DFT (r2SCAN) predicts that hexagonal close-packed Ru (at 4 GPa) has a volume of 13 Å³/atom. In experiments on Ru (P63/mmc) at ambient pressure, the volume is 13.55 Å³/atom (diffraction).

DFT (LDA) gives Al2GaInO6 [R3] (-3.6% biaxial strain in the (10-10) plane) a volume of 9 Å³/atom.

PET-OMAD-S (machine-learned potential) predicts that 2H-GaSb (-1% biaxial strain in the (10-10) plane) has a volume of 28 Å³/atom.

PET-OMat-S+D3(BJ) (machine-learned potential) predicts that Be3HgS3Se [P3m1] has a volume of 17 Å³/atom.